Computed values

Formula	Symmetry	Case	Functional	Remark	Electron affinity [eV]	experimental value
CdO (cadmium oxide)	F-43m, No. 216	(110) surface plane, 10.9 Å thick layer	GGA-PBE	-	5.20	-
anti-CdCl2-type cesium oxide	-	(11-20) surface plane, 6.2 Å thick layer	r2SCAN+D4	-	1.21	Cs2O (R-3m): electron affinity 0.6 eV
LuN (lutetium nitride)	Fm-3m, No. 225	(001) surface plane, 11.9 Å thick layer	RPBE	-	2.73	-
alpha-PbO2-type germanium dioxide	-	(100) surface plane, 8.8 Å thick layer	PBE+D3	-	6.71	-
3R-MoSSe	-	two-dimensional structure, 2-layer stack	HSE	doubtful	4.72	-
Pb3Sn2S4Se	R3m, No. 160	(11-20) surface plane, 8.5 Å thick layer	r²SCAN	-	3.31	-
BiSI (bismuth sulfoiodide)	Pnma, No. 62	(010) surface plane, 8.3 Å thick layer	GGA-PBEsol	-	4.30	BiSI (Pnma): electron affinity 4.3 eV (film, nanostructure, UPS ionisation energy minus optical gap)
portlandite CaH2O2	-	two-dimensional structure, 2-layer stack	PBEsol+D3(BJ)	-	1.01	-
scheelite-type barium tungstate	I4_1/a, No. 88	(001) surface plane, 6.5 Å thick layer	PW91	-	2.34	-
β-silicon nitride	P6_3/m, No. 176	(0001) surface plane, 5.9 Å thick layer	LAK	-	3.59	Si3N4 (amorphous): electron affinity 2.1 eV
ordered GaTe0.5Se0.5	R3m, No. 160	two-dimensional structure, 4-layer stack	r2SCAN+D3(BJ)	doubtful	3.66	-
HfGeO4 (hafnium germanate)	P2/c, No. 13	(001) surface plane, 9.9 Å thick layer	GGA-PBE	-	3.07	-